cubic LaCu$_{5}$ in F$\bar{4}$3m, No. 216; PET-OMAD-S (machine-learned potential); bulk modulus: 105 GPa
Rb2InBiBr6 in R3; HSE; volume: 41.4 Å³ per atom
hexagonal LuNiPb in P6$_{3}$mc, No. 186, at 2 GPa; r²SCAN; volume: 20.1 Å³ per atom
hexagonal Sc$_{3}$SnP$_{2}$ in P6$_{3}$/mmc, No. 194; HISS; calculated band gap: 0.00 eV
Y2PdMn3Ga4 in P-4m2; AM05; density of states within about 0.2 eV of the Fermi level: 0.744 states/eV per atom; spin polarisation near the Fermi level: -15.36 %; largest spin moment on one atom: 3.555 μB
Rb2SnBr2I2 in I4/mmm; GGA-PBEsol; electron effective mass: 0.16 electron masses
monoclinic MgSn$_{3}$PbSe$_{5}$ in Cm, No. 8, +1% uniaxial strain along [001]; GGA-PBEsol; energy relative to the unstrained cell: 0.366 meV/atom; uniaxial stress, positive in tension: 0.475 GPa
monoclinic In$_{2}$Al$_{2}$BP$_{5}$ in Cm, No. 8, +2.4% biaxial strain in the (010) plane; SCAN+rVV10; calculated band gap: 1.00 eV
tetragonal NaBaOH in P4/nmm, No. 129; HLE16; electron effective mass: 0.75 electron masses
tetragonal strontium titanium trioxide in P4mm, No. 99; GGA-PBEsol; calculated smallest direct gap: 2.298 eV; vs measured: SrTiO3 (cubic perovskite, Pm-3m): smallest direct gap 3.77 eV (single crystal, 300 K, spectroscopic ellipsometry)
tetragonal Mg$_{5}$RhZn in P4/mmm, No. 123; HSE12s; calculated band gap: 0.00 eV
orthorhombic SrAuIn in Pnma, No. 62, +0.75% biaxial strain in the (001) plane; r²SCAN; longest distance from Sr to its first shell of neighbours: 4.038 Å; strain normal to the (001) plane: -0.982 %
CdPb3S3Se in R3m; SevenNet-l3i5 (machine-learned potential); elastic constant C44: 27.17 GPa; Poisson's ratio (Hill average): 0.344; longitudinal speed of sound in a polycrystal: 3.336 km/s; transverse speed of sound in a polycrystal: 1.625 km/s; elastic Debye temperature: 183.3 K
Mg3BN3 in P4/mmm, +1.5% uniaxial strain along [001]; HSE12s; calculated smallest direct gap: 1.771 eV
tetragonal La$_{5}$InSe$_{4}$ in I4/m, No. 87; PET-OMat-S (machine-learned potential); formation energy: -1.66 eV per atom
trigonal TlMgSbBr$_{6}$ in P312, No. 149; GGA-PBEsol; lowest optical phonon at the zone centre (negative if imaginary): 19.79 cm⁻¹; mean electronic relative permittivity: 4.514; long-wavelength refractive index (mean over directions): 2.124